AgBP$_{2}$S$_{6}$ [C2, #5], freestanding sheet, thickness of 3 layers / PW91 / valence band maximum below the vacuum level 5.65 eV
PbSbAsO$_{6}$ [P312, #149] / AM05 / CBM effective mass 0.37 mₑ
chromium(III) oxychloride (CrOCl) [Pmmn, #59], freestanding sheet, thickness of 3 layers / GGA-PBE / CBM effective mass 1.05 mₑ
Nb2WCN2 [Amm2], neutral vacancy on the W sublattice, 30-atom supercell / r²SCAN / electronic density of states near the Fermi level (within about 0.4 eV) 0.296 states/eV per atom
CdZn$_{5}$S$_{6}$ [R3m, #160], aluminum-for-zinc substitution (site 4 of 5), Al doping level: 5% / GGA-PBEsol / unit cell dimension a 3.844 angstrom / length of lattice vector c 56.99 angstrom / average bond length at the dopant site (4 nearest neighbors) 2.297 angstrom / relative change in volume per atom 0.799 %
lithium indium telluride (LiInTe$_{2}$) [P3m1, #156], (11$\bar{2}$0) surface, 11.3 Å thick layer / HSE / valence band maximum below the vacuum level 5.90 eV
NiFe [P-6m2], (11-20) surface, 7.4 Å film / optB88-vdW / largest local magnetic moment (spin contribution) 2.991 μ_B
ZrSeTe [P3m1, #156], freestanding sheet, thickness of 5 layers / r²SCAN / electronic density of states near the Fermi level (within about 0.2 eV) 0.185 states/eV per atom
chromium disilicide (CrSi$_{2}$) [I4/mmm, #139], (110) surface, 6.5 Å thick layer / GGA-PBEsol (remark: doubtful) / specific surface energy 2.30 J/m^2
In$_{4}$Se$_{3}$S, cadmium-for-indium substitution (site 4 of 4) in a sheet, Cd doping level: 12.5% / GGA-PBEsol / thickness t measured between outermost atomic centres 5.346 angstrom / average bond length at the dopant site (4 nearest neighbors) 2.657 angstrom / per-atom area change ΔA/A$_{0}$ 2.609 %
cubic vanadium monoxide, tin-for-vanadium substitution, 1/16 substitution / GGA-PBEsol / electronic density of states near the Fermi level (within about 0.4 eV) 0.617 states/eV per atom / spin polarization near the Fermi level 2.42 % / total magnetization of the cell 2.191 μ_B / largest local magnetic moment (spin contribution) 1.991 μ_B
ZrSiO4 [I41/amd] / MACE-MPA-0 (machine-learned potential) / volume 11.4 A^3/atom [experiment: volume 10.91 Å³/atom (diffraction)]
inverse perovskite Ba$_{3}$PbO / revPBE+D3(BJ) / computed band gap E$_{g}$ 0.00 eV
Ce$_{2}$ZrO$_{6}$ [P$\bar{3}$m1, #164], (10$\bar{1}$0) surface, 6.6 Å thick layer / GGA-PBEsol / computed E$_{g}$ (direct) 2.039 eV
Sn$_{2}$S$_{3}$Se [Ima2, #46] / HSE / computed max. energy gap near E$_{F}$ 1.597 eV / computed occupied-unoccupied gap 1.597 eV
Ni2TlS2 [I4/mmm], (101) surface, 3.6 Å film / r²SCAN / specific surface energy 0.40 J/m^2
Fe$_{3}$Sn [Fm$\bar{3}$m, #225], (110) surface, 6.3 Å thick layer / RPBE / vacuum work function 4.17 eV
La$_{2}$SeO$_{6}$ [C2/c, #15] / PBE+D3 (remark: doubtful) / orientationally averaged effective hole mass (harmonic average) 3.056 mₑ
Sc$_{3}$BIn [R$\bar{3}$m, #166], gallium-for-boron substitution, 1/7 substitution / r²SCAN (remark: doubtful: the average over energy may be far from the value at the Fermi level itself, and can even change the other way) / electronic density of states near the Fermi level (within about 0.4 eV) 0.696 states/eV per atom
LuTaO4 [P2/c] / GGA-PBE / formation energy per atom -3.21 eV per atom
SnNbVS$_{6}$ [Cm, #8] / GGA-PBE / electronic density of states near the Fermi level (within about 0.2 eV) 0.389 states/eV per atom / spin polarization near the Fermi level 22.55 % / largest local magnetic moment (spin contribution) 1.195 μ_B
IrPtSi$_{2}$ [Pmn2$_{1}$, #31], (100) surface, 7.1 Å thick layer / LDA / electronic density of states near the Fermi level (within about 0.4 eV) 0.443 states/eV per atom
Ru$_{3}$Sb [Pm$\bar{3}$m, #221] / GGA-PBEsol / formation energy per atom 0.29 eV per atom
Al8BC5 [R-3m] / GGA-PBEsol / unit cell dimension a 3.366 angstrom / length of lattice vector c 50.57 angstrom
Pd$_{2}$Cu$_{3}$ [R$\bar{3}$m, #166], (10$\bar{1}$1) surface, 9.3 Å thick layer / GGA-PBE / mean nearest-neighbour distance 2.529 angstrom / extent of the slab's atomic coordinates along the surface normal 8.114 angstrom / shortest nearest-neighbor distance 2.469 angstrom
LiAg$_{2}$Au [Fmmm, #69] / MACE-MPA-0 (machine-learned potential) / volume 17.2 A^3/atom
Ti4PtAl7 [Pmmm], neutral Al vacancy (site 2 of 5), 24-atom cell / GGA-PBE / mean outward displacement of first-shell atoms from the defect site -0.007 angstrom / largest displacement magnitude among host-lattice atoms 0.071 angstrom
Be$_{5}$Pd [Cm, #8], neutral carbon interstitial, Pd-rich chemical potentials, 36 atoms per supercell, biaxial ε$_{∥}$ = -0.5% in (110) / PET-OMat-S (machine-learned potential) / formation energy E$_{f}$ 3.05 eV
Au [Fm-3m], (111) surface, 14.2 Å film / r²SCAN / electronic density of states near the Fermi level (within about 0.2 eV) 0.279 states/eV per atom
TiPtSi [I$\bar{4}$m2, #119], tantalum-for-titanium substitution, 12.5% Ta-doped, at a (001) biaxial strain of -0.8% (ordered structure's axes) / GGA-PBE / unit cell dimension a 4.138 angstrom / length of lattice vector c 5.985 angstrom / average bond length at the dopant site (4 nearest neighbors) 2.559 angstrom / relative change in volume per atom 0.575 %
Sn$_{4}$S$_{3}$Se$_{2}$Te$_{3}$ [Pm, #6], bromine-for-selenium substitution (site 1 of 2), 1/4 substitution / PBE+D3 / electronic density of states near the Fermi level (within about 0.4 eV) 0.277 states/eV per atom
CdHgTeSe [R3m, #160] / GGA-PBEsol / computed band gap E$_{g}$ 0.00 eV